DFT results

- ordered MoS$_{0.5}$Se$_{1.5}$ (#8), 2D sheet, 2 ML: PBE+D3(BJ) (remark: doubtful) ionization potential 4.81 eV
- wurtzite ZnO (#186), (10$\bar{1}$0) slab, 5.7 Å slab: HSE06@PBE ionization potential 7.39 eV [measured: ionisation energy 7.82 eV ((10-10) face)]
- 3R-WS$_{2}$ (#160), 2D sheet, 1L: PBE+D3(BJ) ionization potential 5.69 eV [measured: WS2 (R3m): ionisation energy 5.74 eV (film, 1 layer)]
- NaCl-type TlI, (110) slab, 10.1 Å slab: GGA-PBE ionization potential 5.46 eV [measured: TlI (Cmcm): ionisation energy 5.6 eV (p-type)]
- tin silicide (SnSi$_{2}$) (#119), (100) slab, H-capped slab of thickness 6.2 Å: SCAN ionization potential 4.81 eV
- indium gallium aluminum arsenide (InGaAlAs$_{3}$) (#156), (11$\bar{2}$0) slab, 6.2 Å slab: revTPSS ionization potential 5.13 eV
- perovskite NaZnF$_{3}$, (001) slab, 5.4 Å slab: GGA-PBEsol ionization potential 7.17 eV
- silver indium telluride (AgInTe$_{2}$) (#122), (110) slab, 7.0 Å slab: GGA-PBEsol ionization potential 5.28 eV
- wurtzite GaN, (10$\bar{1}$0) slab, 11.2 Å slab: PBE+D4 ionization potential 5.64 eV [measured: GaN (P63mc): ionisation energy 7.5 eV (p-type; sum of electron affinity and band gap)]
- SiGe2N4 (P21/m), (010) surface, 6.0 Å film: GGA-PBEsol ionization potential 6.23 eV
- aluminum oxide (Al$_{2}$O$_{3}$), (0001) thin film, around 9 angstroms thick, outermost aluminum swapped out for indium: SCAN ionization potential 4.67 eV
- Ga2O3, (100) film, about 12 Å thick, with In for the outermost Ga: GGA-PBEsol ionization potential 6.76 eV
- low quartz (SiO$_{2}$), (0001) slab, 5.5 Å slab: GGA-PBEsol ionization potential 8.25 eV [measured: SiO2 (amorphous): ionisation energy 9.4 eV]
- KAgSiO3 (C2/c), (001) surface, 10.0 Å film: PBE+D3(BJ) ionization potential 3.90 eV
- rock-salt NaCl (Fm-3m), (110) surface, 4.0 Å film: GGA-PBEsol ionization potential 6.49 eV [measured: NaCl (Fm-3m): ionisation energy 9 eV]
- indium sulfide (In$_{2}$S$_{3}$) (#167), (0001) slab, 8.8 Å slab: GGA-PBEsol ionization potential 6.84 eV
- ordered Hf$_{0.5}$Zr$_{0.5}$O$_{2}$ (#14), (001) slab, 10.7 Å slab: GGA-PBEsol ionization potential 6.59 eV
- Ge$_{2}$Si (#156), (11$\bar{2}$0) slab, H-capped slab of thickness 4.0 Å: r²SCAN ionization potential 5.12 eV
- Na2La2Sb2O (Imm2), (100) surface, 9.4 Å film: GGA-PBE ionization potential 3.15 eV
- NaNO2 (Imm2), (110) surface, 6.1 Å film: r²SCAN ionization potential 6.07 eV
- baddeleyite (ZrO$_{2}$), (010) slab, 10.5 Å slab: LDA ionization potential 4.01 eV
- rhombohedral Al4C3 (R-3m), (11-20) surface, 5.0 Å film: GGA-PBE ionization potential 4.64 eV
- cadmium zinc sulfide (CdZn$_{2}$S$_{3}$) (#119), (100) slab, 7.9 Å slab: PBE+U ionization potential 6.04 eV
- Ga2NAs, (11-20) film, about 7 Å thick (on the ordered crystal's own axes), with Sb for the outermost As: WC ionization potential 4.64 eV
- ordered PbGeS$_{0.5}$SeTe$_{0.5}$, 2D sheet: HSE06@PBE (remark: doubtful) ionization potential 4.65 eV
- 2H-Si$_{0.5}$Ge$_{0.5}$, (10$\bar{1}$0) slab, H-capped slab of thickness 13.5 Å: r²SCAN ionization potential 4.44 eV
- ordered PbTe$_{0.25}$Se$_{0.75}$, 2D sheet: PBE0@PBE ionization potential 4.91 eV
- In$_{2}$AlAsSb$_{2}$ (#44), (010) slab, 19.8 Å slab: r²SCAN+D3(BJ) ionization potential 4.78 eV
- ordered Sn$_{0.25}$Si$_{0.25}$Ge$_{0.5}$ (#12), (100) slab, H-capped slab of thickness 13.7 Å: GGA-PBE ionization potential 4.33 eV
- 1T-PtSe$_{2}$, 2D sheet, 2 ML: LDA ionization potential 5.06 eV
- ordered MgS$_{0.8}$Te$_{0.2}$ (#119), (100) slab, 6.2 Å slab: GGA-PBEsol ionization potential 5.00 eV
- ordered In$_{0.5}$Ga$_{0.5}$Se (#164), 2D sheet, 1L: r²SCAN+rVV10 (remark: doubtful) ionization potential 6.32 eV